How well do first-principles methods describe hexagonal CsMgCl3 (P63/mmc)?

Density
- experiment: 3.07 g/cm³ (hexagonal, CsNiCl3 type, single crystal, directly measured density)
- calculated, hybrid DFT (HSE06): 2.985 g/cm³
- calculated, DFT (r2SCAN): 3.07 g/cm³
- calculated, r²SCAN+U: 3.07 g/cm³
- calculated, r²SCAN0: 3.09 g/cm³
- calculated, DFT (PBE): 2.912 g/cm³

Band gap
- experiment: 8.5 eV
- calculated, GLLB-SC: 9.43 eV
- calculated, vdW-DF3-opt1: 5.32 eV
- calculated, hybrid DFT (HSE06): 6.59 eV
- calculated, revTPSS: 5.58 eV
- calculated, HSE03: 6.21 eV
- calculated, DFT (PBE): 5.11 eV
- calculated, vdW-DF-cx: 5.42 eV
- calculated, r²SCAN0: 7.88 eV
- calculated, WC: 5.02 eV
- calculated, DFT (PBEsol): 4.95 eV
- calculated, PBE+D3(BJ): 5.13 eV
- calculated, DFT (LDA): 4.90 eV
- calculated, GW (G0W0 from PBE): 7.74 eV
- calculated, PBE+D4: 5.12 eV

Lattice constant a
- experiment: 7.269 Å (hexagonal, CsNiCl3 type, single crystal, X-ray diffraction)
- experiment: 7.26 Å (single crystal, single-crystal X-ray diffraction)
- calculated, DFT (PBE): 7.447 Å
- calculated, hybrid DFT (HSE06): 7.386 Å
- calculated, DFT (r2SCAN): 7.289 Å

Lattice constant c
- experiment: 6.187 Å (hexagonal, CsNiCl3 type, single crystal, X-ray diffraction)
- experiment: 6.18 Å (single crystal, single-crystal X-ray diffraction)
- calculated, DFT (PBE): 6.261 Å
- calculated, hybrid DFT (HSE06): 6.207 Å
- calculated, DFT (r2SCAN): 6.162 Å